First-principles data

crystal	space group	case	observed	method	remark	result
C6H9N3Se2	P2_1	-	-	HSE06+D3(BJ)	-	calculated lowest direct bandgap 1.849 eV; harmonic average of the effective mass of holes over crystal directions 1.495 m₀
Cs3SF	Pm-3m	on the lattice of Rb3SF	-	WC	-	calculated lowest direct bandgap 2.501 eV
AgZnPS2O2	C2	-	-	evGW0@r²SCAN	-	calculated lowest direct bandgap 4.755 eV
TeBr	P-1	on the lattice of TeI	-	LDA	-	calculated lowest direct bandgap 0.854 eV
Ca3SiO	Imma	ε_[100] = +2%, uniaxial	unstrained Ca3SiO (Imma): band gap = 0.87 eV (powder, diffuse reflectance)	r²SCAN	-	calculated lowest direct bandgap 0.261 eV
TlScO2	Ima2	-	-	r²SCANh	-	calculated lowest direct bandgap 3.833 eV
Y3GaO6	R3	-	Y3GaO6 (Cmc21): band gap = 5.49 eV (powder, UV-visible absorption)	PBEsol+U	-	calculated lowest direct bandgap 4.283 eV
AuCuS	Cmcm	-	-	r²SCAN	doubtful: the gap is so narrow that the bands may be crossed or inverted	calculated lowest direct bandgap 0.488 eV
CdS (cadmium monosulfide)	P4_2/mnm	-	CdS (greenockite, P63mc): band gap = 2.4 eV	HSE	-	calculated lowest direct bandgap 2.359 eV
La2ZnPtO6	C2/m	-	-	HSE	-	calculated lowest direct bandgap 3.414 eV
CaB4O7 (calcium tetraborate)	Cmcm	under biaxial strain of +2.4% in the (001) plane	-	DD-r²SCANH	-	calculated lowest direct bandgap 10.42 eV
LuTaO4 (lutetium orthotantalate)	Cmc2_1	+3% strain along the [001] axis, no transverse cell relaxation	-	HSE	-	calculated lowest direct bandgap 5.357 eV
SnCd3STe3	P3m1	under biaxial strain of +0.8% in the (11-20) plane	-	HSE	-	calculated lowest direct bandgap 1.738 eV; strain energy 0.445 meV atom⁻¹; half-trace of the in-plane stress tensor (compression negative) 0.368 GPa
CaAl2S4 (calcium thioaluminate)	I422	+1.6% strain along the [100] axis, no transverse cell relaxation	CaAl2S4 (Fddd): optical gap = 4.83 eV (at 13 K, by optical absorption, on a single crystal)	evGW0@r²SCAN	doubtful: the step to a band edge, which was taken from another method's bands, may not hold here	calculated lowest direct bandgap 5.705 eV
Pb2CdSnS4	P4mm	+1% biaxial strain in the (001) plane	-	HSE	-	calculated lowest direct bandgap 0.443 eV
CaSn2S3	I4/mmm	-	-	GLLB-SC	-	calculated lowest direct bandgap 0.623 eV
MgLiCuGeSTe3	P1	-	-	evGW@r²SCAN	-	calculated lowest direct bandgap 1.749 eV; median optical transition energy 5.357 eV
Lu2Pt2O7	Fd-3m	-	-	HSE	-	calculated lowest direct bandgap 3.794 eV; median optical transition energy 7.671 eV
Pb4GeTe5	R-3m	-	-	r²SCAN	-	calculated lowest direct bandgap 0.889 eV
C16H10CdN4S4	C2	-	-	HSE06+D3(BJ)	-	calculated lowest direct bandgap 3.743 eV
YAlO3	Pnma	+0.5% biaxial strain in the (001) plane	-	HSE	-	calculated lowest direct bandgap 7.516 eV; strain energy 0.500 meV atom⁻¹; half-trace of the in-plane stress tensor (compression negative) 1.861 GPa
Ca3Ga3Si2SbO14	P321	under biaxial strain of +3% in the (0001) plane	-	LDA	-	calculated lowest direct bandgap 3.548 eV
SeS	P1	+2% biaxial strain in the (001) plane	-	HSE06+D3	-	calculated lowest direct bandgap 3.146 eV; strain energy 0.512 meV atom⁻¹; half-trace of the in-plane stress tensor (compression negative) 0.210 GPa
CCl3F3Si	C2/m	at 6 GPa	-	HSE06+D3	-	calculated lowest direct bandgap 7.630 eV
Ag2Ta2Se5S	Cm	-	-	HSE	doubtful	calculated lowest direct bandgap 0.630 eV
Li2CdSiTe4	I-42m	-1.5% uniaxial strain along [001]	-	HSE	-	calculated lowest direct bandgap 2.091 eV; strain energy 0.514 meV atom⁻¹; uniaxial stress (+ tensile, − compressive) -0.345 GPa
LaBi4ScO9	Cm	fixed LaY4ScO9 cell	-	HSE	-	calculated lowest direct bandgap 2.873 eV
CuInSi2O6	R3	+0.5% biaxial strain in the (0001) plane	-	r²SCAN	-	calculated lowest direct bandgap 0.803 eV
Pb2LaTaO6	C2/m	-	-	HSE	-	calculated lowest direct bandgap 3.217 eV; harmonic average of the effective mass of holes over crystal directions 0.790 m₀
C22H24S2	P-1	at 1 GPa	-	SCC-DFTB+LJ (tight binding)	-	calculated lowest direct bandgap 2.778 eV
NaInS2	I-42d	-	-	GGA-PBEsol	-	calculated lowest direct bandgap 1.951 eV
PbMgSe2	P4/mmm	-	-	M06-SX	doubtful: the gap is so narrow that the bands may be crossed or inverted	calculated lowest direct bandgap 0.672 eV